First-principles data

When the (100) surface of Pd5In2Ge (space group Pbam) (5.6 Å film) is calculated with DFT-PBEsol, the electronic density of states near the Fermi level (within about 0.2 eV) is 0.438 states/eV per atom.
We ran DFT-PBEsol on Sr2MgSn (space group Fm-3m, cubic) and found that its isotropic shear modulus μ (Hill approximation) is 17.11 GPa, its modulus of elasticity (Hill average) is 42.86 GPa, its elastic stiffness c11 is 38.99 GPa, its elastic stiffness c12 is 23.83 GPa, its elastic stiffness c44 is 29.24 GPa and its Poisson's ratio ν_H in the Hill approximation is 0.253.
When Sb4SiSe8 (space group F-43m, cubic) is calculated with DFT-HSE06, the calculated band-gap energy is 1.07 eV.
When substitutional magnesium on the gold site (Mg_{Au}) in purple plague (AuAl2) (site fraction 1/8) is calculated with DFT-r2SCAN, the lattice parameter a is 6.050 angstrom, the mean distance between the dopant and its 8 nearest neighbours is 2.751 angstrom and the relative change in volume per atom is 2.251 %.
We ran DFT-PBEsol on substitutional sulfur on the carbon site (S_{C}) in cubic TiC (site fraction 1/27) and found that its substitution energy E_sub is -0.53 eV.
When ordered ZnSnSi0.5Ge0.5O5 (space group C2, monoclinic) is calculated with DFT-r2SCAN, the average distance from Ge to its 4 nearest neighbors is 1.756 angstrom and the average distance from Si to its 4 nearest neighbors is 1.644 angstrom.
We ran DFT-r2SCAN on substitutional rhodium on the platinum site (Rh_{Pt}) in alpha-Pt2Si (site fraction 1/16) (remark: doubtful: the cell's symmetry or starting geometry may have kept it from a lower structure) and found that its lattice parameter a is 4.035 angstrom and its lattice constant c is 5.642 angstrom.
We ran HISS on BaIrGa2(11-20) surface (space group R-3m, rhombohedral) (12.8 Å thick) and found that its electronic density of states near the Fermi level (within about 0.2 eV) is 0.420 states/eV per atom.
When the (100) surface of TlSe-type InGaTe2 (space group I4/mcm) (4.1 Å film) is calculated with DFT-r2SCAN, the surface energy σ is 0.23 J/m².
When the (11-20) surface of SrMgAuAg (space group R3m) (7.0 Å film) is calculated with DFT-HSE06, the calculated band-gap energy is 0.00 eV.
When FeNi5Pt (space group Imm2, orthorhombic) is calculated with SevenNet-0 (machine-learned potential), the polycrystalline transverse sound velocity is 2.465 km s⁻¹ and the Debye temperature from elastic wave velocities is 364.3 K.
We ran DFT-HSE06 on CoNi2Zn (space group I4/mmm) and found that its electronic density of states near the Fermi level (within about 0.2 eV) is 0.369 states/eV per atom, its degree of spin polarisation around E_F is -35.63 % and its largest local magnetic moment (spin contribution) is 2.102 Bohr magnetons.
We ran DFT-r2SCAN on a neutral sulfur monovacancy (V_{S}) in Mo3S3Br (space group R-3, rhombohedral) (pure-element reservoirs, 28-atom supercell) and found that its formation energy E_f is 3.30 eV.
We ran rVV10 on a sheet of AuI (space group C2/m, monoclinic) (2 layers thick) (remark: doubtful) and found that its electron effective mass is 1.25 m₀.
When AuRhGeS4 (space group Imma, orthorhombic) is calculated with MACE-MPA-0 (machine-learned potential), the formation enthalpy is -0.27 eV atom⁻¹.
When a neutral arsenic monovacancy (V_{As}) in CsAsH (space group C2/m, monoclinic) (pure-element reservoirs, 54-atom supercell) is calculated with mBEEF (remark: doubtful: it includes the strain energy of another functional's geometry), the formation energy E_f is 2.08 eV.
We ran DFT-HSE06 on a neutral barium monovacancy (V_{Ba}) in BaMg5Ga2 (space group Immm, orthorhombic) (32 atoms/cell) and found that its electronic density of states near the Fermi level (within about 0.4 eV) is 0.369 states/eV per atom.
When substitutional indium on the cadmium site (In_{Cd}) in FrCdCl3 (space group Pm-3m, cubic) (site fraction 1/8) is calculated with PET-MAD-S 1.6+D3(BJ) (machine-learned potential), the substitution energy E_sub is 0.72 eV.
We ran SevenNet-0 (machine-learned potential) on ZrMn6AlSn5 (space group P-6m2, hexagonal) and found that its elastic stiffness c44 is 43.00 GPa and its Poisson's ratio ν_H in the Hill approximation is 0.273.
Experimentally, CdS (F-43m) has a volume of 24.81 Å³/atom (diffraction). When CdS (space group R3m, rhombohedral) is calculated with PET-OMat-S (machine-learned potential), the atomic volume is 26.2 A^3/atom.
When the (100) surface of Ba2Sr2P2O (space group I4/mmm) (7.2 Å film) is calculated with DFT (LDA), the surface energy σ is 0.94 J/m².
We ran BLYP on a neutral nickel antisite on the copper site (Ni_{Cu}) in Ni3CuAl2 (space group P4/mmm, tetragonal) (24 atoms/cell) (remark: doubtful: the average over energy may be far from the value at the Fermi level itself, and can even change the other way) and found that its electronic density of states near the Fermi level (within about 0.4 eV) is 0.551 states/eV per atom.
We ran DFT-HSE06 on Y5Ir4Ni(110) surface (space group P4/mmm, tetragonal) (7.1 Å thick) and found that its electronic density of states near the Fermi level (within about 0.2 eV) is 0.418 states/eV per atom.
We ran r2SCAN+SOC on CaAuAl(100) surface (space group P4/nmm, tetragonal) (15.0 Å thick) and found that its WF is 3.52 eV.